{"compound": "TlSe-type thallium indium disulfide", "space_group": "I4/mcm", "system": "+1.5% shear deformation between [001] and [100]", "lab value": "unstrained TlInS2 (C2/c): band gap = 2.2 eV (indirect)", "method": "DFT-PBEsol", "computed Eg [eV]": 0.65}
{"compound": "Ba2RuNbO6", "space_group": "P4/mmm", "method": "DFT-PBEsol", "computed Eg [eV]": 0.00}
{"compound": "Co2GeSi", "space_group": "P21", "system": "-0.5% uniaxial strain along [001]", "method": "DFT-PBE", "computed Eg [eV]": 0.00}
{"compound": "A-type yttria", "lab value": "Y2O3 (Ia-3): band gap = 5.6 eV (approximate)", "method": "revPBE", "computed Eg [eV]": 4.23}
{"compound": "La4MgOS6", "space_group": "P63mc", "method": "HSEsol", "computed Eg [eV]": 3.77}
{"compound": "rubidium zinc fluoride (RbZnF3)", "space_group": "Pm-3m", "system": "in the RbCdF3 lattice", "method": "GW (G0W0 from PBEsol)", "computed Eg [eV]": 6.25}
{"compound": "Ti3CoNi4Si4", "space_group": "Pm", "method": "DFT-PBEsol", "computed Eg [eV]": 0.00}
{"compound": "Mg2LiIr3In2", "space_group": "P-4m2", "method": "PW91", "computed Eg [eV]": 0.00}
{"compound": "α-NaOH", "space_group": "Cmcm", "method": "HSE06@PBE", "computed Eg [eV]": 4.91}
{"compound": "InSbSTe2", "system": "two-dimensional structure, in the BiSbSTe2 lattice", "method": "DFT-PBE", "computed Eg [eV]": 0.30}
{"compound": "GaBiO4", "space_group": "P3121", "system": "-1.5% isotropic strain within the (0001) plane", "method": "DFT (r2SCAN)", "computed Eg [eV]": 1.29}
{"compound": "Zn6S5Se", "space_group": "P3m1", "method": "HSE06@PBE", "computed Eg [eV]": 2.73}
{"compound": "TaNbN2", "space_group": "P3m1", "method": "RPBE", "computed Eg [eV]": 0.00}
{"compound": "rutile niobium dioxide", "space_group": "P42/mnm", "lab value": "NbO2 (I41/a): band gap = 0.88 eV", "method": "DFT (LDA)", "computed Eg [eV]": 0.00}
{"compound": "β-quartz germania", "space_group": "P6222", "lab value": "GeO2 (rutile, P42/mnm): optical gap = 5.35 eV (direct-allowed transition)", "method": "DFT (r2SCAN)", "computed Eg [eV]": 3.69}
{"compound": "BN", "space_group": "Fmm2", "lab value": "BN (hexagonal, P63/mmc): band gap = 6.4 eV (approximate)", "method": "PBE0@PBE", "computed Eg [eV]": 5.34}
{"compound": "wurtzite gallium(III) phosphide", "space_group": "P63mc", "lab value": "GaP (P63mc): band gap = 2.19 eV (nanostructure, film, 10 K, photoluminescence excitation)", "method": "GW (G0W0 from PBE)", "computed Eg [eV]": 2.12}
{"compound": "Lu2Ni3Si5", "space_group": "Ibam", "system": "uniaxial [010] strain of +2%, laterally clamped", "method": "DFT (r2SCAN)", "computed Eg [eV]": 0.00}
{"compound": "bismuth oxytelluride (Bi2O2Te)", "space_group": "R3m", "method": "HSE06@PBE", "computed Eg [eV]": 0.60}
{"compound": "PbZrN2", "space_group": "P3m1", "system": "pressurized to 4.5 GPa", "method": "HSEsol", "computed Eg [eV]": 1.10}
{"compound": "CoZrP2", "space_group": "P4/nmm", "method": "revPBE", "computed Eg [eV]": 0.00}
{"compound": "L12 LuAl3", "system": "+2% (001) biaxial strain, out-of-plane dimension fixed", "lab value": "unstrained LuAl3 (Pm-3m): band gap = 0 eV (a metal, no gap)", "method": "DFT-PBE", "computed Eg [eV]": 0.00}
{"compound": "Sr3HfTi2O9", "space_group": "P4/mmm", "method": "PBE0", "computed Eg [eV]": 3.93}
{"compound": "HfGe2SiO8", "space_group": "Pm", "system": "+1.6% isotropic strain within the (001) plane", "method": "r2SCANh", "computed Eg [eV]": 3.37}